formula & symmetry & system & experimental value & theory & remark & result \\
\hline
(111) actinium dihydride surface & Fm-3m & slab thickness = 13.5 Å & - & r2SCAN+rVV10 & - & density of electronic states g(E) within roughly 0.2 eV on either side of the Fermi level 0.306 states/eV per atom \\
Hf2ZrSe6 & P-31m & - & - & MACE-MPA-0+D3(BJ) (machine-learned potential) & - & cell volume per atom 24.1 Å^3/atom \\
BaSi2 & P6/mmm & - & a = 4.39, c = 4.83 Å (diffraction); BaSi2 (orthorhombic BaSi2 type, Pnma): density 3.68 g/cm³ & DFT-PBEsol & - & cell length a 4.092 Å; cell parameter along the c axis 5.013 Å; density ρ 4.420 g/cm³; average distance from each atom to its closest neighbor 2.723 Å; shortest interatomic distance 2.363 Å \\
Mg2Y Laves phase & - & neutral Y monovacancy, cell size N_atoms = 36 & - & DFT-r2SCAN & - & density of electronic states g(E) within roughly 0.4 eV on either side of the Fermi level 0.944 states/eV per atom \\
CuAg3 & Pm-3m & - & - & DFT-r2SCAN & - & density of electronic states g(E) within roughly 0.4 eV on either side of the Fermi level 0.287 states/eV per atom; G_Hill 40.14 GPa; polycrystalline Young's modulus (Hill) 107.8 GPa; ΔE_mix vs. Fm-3m Ag and Fm-3m Cu 90.46 meV per atom; ν (Hill average) 0.343; aggregate compressional wave velocity VP 4.079 km s⁻¹ \\
(110) B19 MoIr surface & Pmma & slab thickness = 8.2 Å & - & DFT-PBE & - & work function φ 4.44 eV \\
SnGeSi & P3m1 & substitutional Sb on the Sn site (next to 4 Si), substitution level 1/8 & - & TPSS & - & density of electronic states g(E) within roughly 0.4 eV on either side of the Fermi level 0.207 states/eV per atom \\
RbAuBr3 & C2/m & - & - & PW91 & doubtful: it includes the strain energy of another functional's geometry & heat of formation -0.95 eV/atom \\
Hg3S2Te & P3m1 & neutral S-on-Te antisite, 24-atom cell & - & DFT-HSE06 & - & computed gap between the highest occupied and lowest unoccupied levels 0.000 eV \\
yttrium monoantimonide & - & (001)-cut slab, ~9 Å thick, outermost Y replaced by Lu & - & DFT-HSE06 & - & work function φ 4.12 eV \\
(101) bismuth oxyselenide surface & I4/mmm & slab thickness = 7.4 Å & - & DFT (LDA) & - & conduction band minimum below the vacuum level 3.33 eV \\
In3P2As & Pmm2 & neutral In monovacancy (site 1 of 4), 24-atom supercell, referenced to the pure elements & - & DFT-PBEsol & doubtful & formation enthalpy 3.81 eV \\
(11-20) delafossite silver indium oxide surface & R-3m & slab thickness = 6.6 Å & - & PET-OMat-S (machine-learned potential) & - & γ_surf 0.78 J m⁻² \\
Mg3Hg3SeS5 & Cm & - & - & AM05 & - & direction-averaged hole mass mh (harmonic mean) 0.271 m0; ΔE_mix vs. R3m MgHgS2 and R3m MgHgSe2 5.521 meV per atom \\
(100) HgGeSe2 surface & Pmn21 & slab thickness = 5.9 Å & - & DFT-PBEsol & - & average distance from each atom to its closest neighbor 2.419 Å; film thickness measured between the outermost atomic centers 4.504 Å; shortest interatomic distance 2.289 Å \\
(100) In2GaAs3 surface & I-4m2 & slab thickness = 8.4 Å & - & PBE+D3(BJ) & - & ionization potential (IP) 4.82 eV \\